Calculated properties

compound	space group	system	method	volume per atom [Å³/atom]	experimental value
AgS	F-43m, #216	-	MS2	23	-
Na2Fe2O3F2	C2/m	-	PBE+U	16	-
tetragonal NbKO<sub>3</sub>	-	-	PBE	13	volume = 12.98 Å³/atom (diffraction)
CuCa<sub>2</sub>O<sub>2</sub>Cl<sub>2</sub>	I4/mmm, #139	-	LDA	15	volume = 15.99 Å³/atom (diffraction)
SnSi<sub>4</sub>C<sub>2</sub>Ge<sub>3</sub>	Cm, #8	-	PET-OMat-S (machine-learned potential)	17	-
Cd<sub>3</sub>S<sub>2</sub>Se	Cm, #8	-	MACE-MPA-0 (machine-learned potential)	28	-
Mg3Zn2O5	R-3m	-2% uniaxial strain along [1-100]	SevenNet-l3i5 (machine-learned potential)	10	-
AlScIn<sub>2</sub>O<sub>6</sub>	P-6m2, #187	-	SevenNet-0 (machine-learned potential)	12	-